BEEF-vdW run on In3AsSSe2 (Pmn21), (100) surface, 8.2 Å film (remark: doubtful: it includes the strain energy of another functional's geometry) finished: specific surface energy = 0.34 J m-2
optB86b-vdW run on Cu2Sb-type MnAlGe (P4/nmm) finished: electronic density of states near the Fermi level (within about 0.4 eV) = 0.523 states/eV per atom, electron spin polarization in an energy window around EF = -17.22 %, largest local spin magnetic moment μ_spin = 2.076 Bohr magnetons; vs lab value: ordered moment = 1.4 μB (powder, for Mn, neutron diffraction)
MGGAC run on Zr3Cu4Al2 (C2/m), (110) surface, 7.6 Å film finished: E_vac − EF = 4.36 eV
PET-OMat-S (machine-learned potential) run on InNiO3 (Pnma), (001) surface, 5.1 Å film finished: specific surface energy = 1.10 J m-2
rVV10 run on CdZn2Se3 (P21/m), sheet, 2 layers finished: cleavage energy Ecl = 0.43 J m-2
HSE run on inverse Heusler Fe2CoSi (F-43m), (110) surface, 5.9 Å film finished: electronic density of states near the Fermi level (within about 0.2 eV) = 0.256 states/eV per atom, electron spin polarization in an energy window around EF = 6.07 %, largest local spin magnetic moment μ_spin = 3.198 Bohr magnetons
PBEsol+D3(BJ) run on triclinic Ga8 S4 Se1 Te3 (P1), neutral interstitial Te, 32 atoms per supercell, pure elements as reference (remark: doubtful: it includes the strain energy of another functional's geometry) finished: energy of formation = 1.28 eV
HSE run on Br3 La1, thin film exposing the (0001) face, thickness ~11 Å, I replacing the outermost Br atoms finished: computed bandgap = 3.86 eV
GGA-PBEsol run on Y5SiSe5 (C2/m), (100) surface, 18.2 Å film finished: E_vac − EF = 3.50 eV
HLE17 run on tetragonal Ag1 I2 Tl1 (I4/mcm), (100) surface plane, 12.3-Å-thick slab finished: ionization energy = 7.44 eV
HSE run on trigonal C1 Ge1 Hf3 N1 (P3̄m1) finished: electronic density of states near the Fermi level (within about 0.4 eV) = 0.247 states/eV per atom, G_Hill = 122.9 GPa, E_Hill = 305.2 GPa, elastic stiffness c11 = 355.3 GPa, elastic stiffness c12 = 92.42 GPa, elastic stiffness c13 = 139.9 GPa
AM05 run on cubic Pd3 S2 Sn2 (I2₁3) finished: electronic density of states near the Fermi level (within about 0.4 eV) = 0.354 states/eV per atom